Computed values

When wurtzite-derived orthorhombic ZnSnN2 in Pna21 is calculated with PBE0@PBE, the computed lowest direct bandgap is 1.722 eV.

We ran rSCAN on tetragonal ordered Hf0.5Zr0.5O2 in P4/mmm and found that its computed lowest direct bandgap is 3.842 eV.

When rhombohedral GeSe is calculated with GW (G0W0@PBE) (remark: doubtful: the step to a band edge, which was taken from another method's bands, may not hold here), the computed lowest direct bandgap is 0.242 eV. When GeSe (Pnma) is measured, the smallest direct gap is 1.15 eV (single crystal, room-temperature absorption).

We ran PBE on tetragonal K1 O6 Ti2 Y1 in P4/mmm (cell parameters taken from KYSn2O6) and found that its computed lowest direct bandgap is 1.840 eV.

We ran LDA on delafossite AgTaN2 in R-3m and found that its computed lowest direct bandgap is 1.096 eV.

When a 2D sheet of ordered W0.5Mo0.5Se1.5Te0.5 (+1.5% uniaxial strain along the shortest lattice vector, other dimensions fixed) is calculated with HSE06@PBE, the computed lowest direct bandgap is 1.859 eV.

When orthorhombic ordered PbZr0.5Ti0.5O3 in Amm2 (+2.25% biaxial strain parallel to (001)) is calculated with HSE06, the computed lowest direct bandgap is 3.316 eV.

When B1 PbTe is calculated with r2SCAN, the computed lowest direct bandgap is 1.090 eV. Experiment gives PbTe (Fm-3m) a smallest direct gap of 0.32 eV (rocksalt, 300 K, direct).

When K2AgLuCl6 in Fm-3m is calculated with PBE, the computed lowest direct bandgap is 3.884 eV.

When tetragonal ordered PbS0.5Se0.5 in P-4m2 is calculated with HSE06, the computed lowest direct bandgap is 1.413 eV. Measurements on PbS0.5Se0.5 (alloy, Fm-3m) find a band gap of 0.33 eV (300 K).

When antifluorite Mg2Sn is calculated with r2SCAN+D3(BJ), the computed lowest direct bandgap is 2.129 eV. As measured, it has a smallest direct gap of 1.2 eV.

When Na2Ca3Te4 in P-43m is calculated with PBE0, the computed lowest direct bandgap is 4.535 eV.